When VAl3 (I4/mmm) is measured, a = 3.78, c = 8.321 Å (diffraction). According to DFT-r2SCAN, D022 vanadium trialuminide has a unit cell dimension a of 3.744 Å, a c lattice constant of 8.241 Å, a density ρ of 3.791 g/cm3, an average distance from each atom to its closest neighbor of 2.648 Å, a minimum first-shell distance around Al of 2.648 Å and a distance from Al to its farthest first-shell neighbor of 2.784 Å.
At the DFT-r2SCAN level, rhombohedral Mg5SSeTe3 (space group R3m) ([0001] axis strained uniaxially by +0.8%) shows a total (electronic + ionic) dielectric constant of 7.3.
At the DFT-r2SCAN level, monoclinic LiSbS (space group C2/m) (at 3 gigapascals) shows a calculated electronic band gap of 0.00 eV.
At the AM05+SOC level, orthorhombic BaTiMnAs2O (space group Pmmm) shows a magnetic moment per atom of 0.54 μB per atom.
According to DFT-PBEsol, tetragonal MgHgS2 (space group P-4m2) has a lowest zone-centre optic mode frequency (negative when imaginary) of 51.38 cm-1.
According to DFT-r2SCAN, rhombohedral Ni5AuSn6 (space group R-3) ((0001) in-plane biaxial strain of -2.25%, no out-of-plane cell relaxation) has an average distance from each atom to its closest neighbor of 2.529 Å, a minimum first-shell distance around Au of 2.559 Å and a distance from Au to its farthest first-shell neighbor of 2.736 Å.
According to DFT-r2SCAN, hexagonal Ti2PtNiAl2 (space group P-6m2) has a V/N of 14.6 A^3/atom.
At the DFT-HSE06 level, monoclinic AgCuGa2Te3S (space group Cm) shows a conduction-band effective mass of 0.10 m_0.
At the DFT-PBEsol level, orthorhombic SnGe5C2 (space group Cmm2) shows a near-Fermi-level density of states (DOS, window half-width ≈ 0.2 eV) of 0.209 states/eV per atom.
At the RPA@r2SCAN level, cubic TaCr (space group Pm-3m) shows a ΔE_f of -0.02 eV/atom.
According to DFT-PBEsol, orthorhombic Y2CuAgSn (space group Amm2) (at 6 gigapascals) has a near-Fermi-level density of states (DOS, window half-width ≈ 0.2 eV) of 0.696 states/eV per atom.
At the DFT-r2SCAN level, triclinic MnAl2S2Se2 (space group P1) shows a ΔE_f of -1.14 eV/atom.
At the DFT-HSE06 level, monoclinic Cd2SiGeP2Bi2 (space group C2) shows a ΔE_mix vs. I212121 CdGePBi and I212121 CdSiPBi of 0.333 meV per atom.
According to DFT-PBEsol, tetragonal Ta8AlGaGe2 (space group P422) has a longitudinal sound velocity v_l (polycrystalline) of 5.100 km/s, an aggregate shear-wave velocity V_S of 2.917 km/s and a Θ_D (elastic) of 378.7 K.
At the DFT (LDA) level, PbGe3Si6 (space group Imm2) shows a near-Fermi-level density of states (DOS, window half-width ≈ 0.2 eV) of 0.098 states/eV per atom.
According to SevenNet-l3i5 (machine-learned potential), monoclinic Ba3SrAu2O4Cl2 (space group Cm) has a V/N of 25.7 A^3/atom.
At the DFT-r2SCAN level, orthorhombic GaAl3As4 (space group Pmm2) shows a unit cell dimension a of 4.016 Å, a b lattice parameter of 8.032 Å, a c lattice constant of 5.668 Å, a density ρ of 4.090 g/cm3, an average distance from each atom to its closest neighbor of 2.457 Å and an avg. distance from As to its 4 NNs of 2.458 Å.
At the GFN1-xTB (tight binding) level, CoSi (space group Pnma) (+2.4% biaxial strain in the (001) plane) (remark: doubtful: it relaxed to a cell whose proportions differ from the given one's by over 8%) shows a V/N of 12.8 A^3/atom.
According to DFT-PBEsol, monoclinic NaSe2F2 (space group C2/m) has a lowest zone-centre optic mode frequency (negative when imaginary) of -59.95 cm-1.
At the DFT-PBEsol level, trigonal CrTi2SiC4 (space group P3m1) shows a second-order elastic constant C44 of 49.63 GPa, a maximum local spin moment of 1.528 μ_B, a polycrystalline Poisson's ratio ν (Hill average) of 0.354, a longitudinal sound velocity v_l (polycrystalline) of 8.154 km/s, an aggregate shear-wave velocity V_S of 3.877 km/s and a Θ_D (elastic) of 573.6 K.
At the DFT-HSE06 level, tetragonal K2SrLa3Ca6 (space group I4mm) shows a ΔE_f of 0.12 eV/atom.
Experiment gives unstrained BaSi2 (P-3m1) a volume of 25.20 Å³/atom (diffraction). At the PBEsol+D3 level, trigonal barium disilicide (biaxially strained by -0.75% in the (0001) plane) shows a V/N of 23.9 A^3/atom.
At the DFT-PBEsol level, tetragonal Y2PdN2 (space group I4/mmm) shows a near-Fermi-level density of states (DOS, window half-width ≈ 0.2 eV) of 0.071 states/eV per atom, a VRH shear modulus G of 88.57 GPa, a Young's modulus (Voigt–Reuss–Hill average) of 223.3 GPa, a second-order elastic constant C11 of 293.5 GPa, a second-order elastic constant C12 of 89.55 GPa and a second-order elastic constant C13 of 71.23 GPa.
At the vdW-DF3-opt2 level, tetragonal Rb4TeSe (space group P4/mmm) shows a V/N of 46.0 A^3/atom.
At the EAM (force field) level, tetragonal PdAuAg (space group I4mm) (remark: without LO-TO splitting) shows a maximum zone-center phonon frequency (no LO-TO splitting) of 160 cm-1.
Measurements on unstrained Al (Fm-3m) find a resistivity of 2.7 μΩ cm and an electron–phonon coupling constant of 0.38 (by McMillan's formula, inverted McMillan formula from Tc and the Debye temperature). Measurements on unstrained Al (fcc, Fm-3m) find a resistivity of 2.82 μΩ cm (293 K). According to DFT-PBEsol, Al (space group Fm-3m) (-3.6% uniaxial strain along [111], other dimensions held) has an e-ph resistivity at 300 K (I ∥ ab) of 2.024 uOhm cm, a c-axis electron-phonon resistivity at 300 K of 2.204 uOhm cm, an electron-phonon coupling parameter of 0.365 and an electron mean free path λ (300 K) of 26.18 nm.
According to MACE-MPA-0 (machine-learned potential), tetragonal NiPdAu2In8 (space group I4/mmm) (fixed NiPdAu2Sn8 cell) (remark: without LO-TO splitting) has a maximum zone-center phonon frequency (no LO-TO splitting) of 133 cm-1.
At the DFT-PBEsol level, rhombohedral RbGaIn2Cl6 (space group R3) shows a V/N of 30.0 A^3/atom.
According to TASK, Zn2SCl2 (space group P-3m1) has a conduction-band effective mass of 0.40 m_0.
At the WC level, tetragonal Ir4Pt2NiRhAl4 (space group I4mm) shows a near-Fermi-level density of states (DOS, window half-width ≈ 0.4 eV) of 0.856 states/eV per atom.
According to RPA@r2SCAN, L11 PdAg (space group R-3m) has a ΔE_f of -0.10 eV/atom.
At the PET-OMat-S (machine-learned potential) level, trigonal Al5InAs6 (space group P-31m) ([1-100] axis strained uniaxially by -3%) shows a strain energy E_s of 4.199 meV per atom and a uniaxial tensile stress (negative in compression) of -2.290 GPa.